DFT results

According to PET-OMat-S (machine-learned potential), Ta3PtB4 (tantalum platinum boride) [No. 47] has a K_0 of 266 GPa.

Measurements on unstrained PdTe (P63/mmc) find an electron–phonon coupling constant of 0.7 (polycrystal, by McMillan's formula, McMillan formula from Tc and a Debye temperature of 200 K). At the r2SCAN level, kotulskite (PdTe) (+2.4% biaxial strain in the (10-10) plane, other dimensions held) shows a softest optical mode frequency at q = 0 (negative if unstable) of 58.60 cm-1, a λ_ep of 0.895 and a conduction-electron mean free path at 300 K of 3.714 nm.

At the r2SCAN level, LiReO4 (lithium rhenium oxide) [No. 82] (remark: doubtful) shows an electron band mass of 3.52 mₑ.

At the PBEsol level, BBe2F2FrO3 [No. 155] (-1% biaxial strain in the (0001) plane) shows a static k value of 5.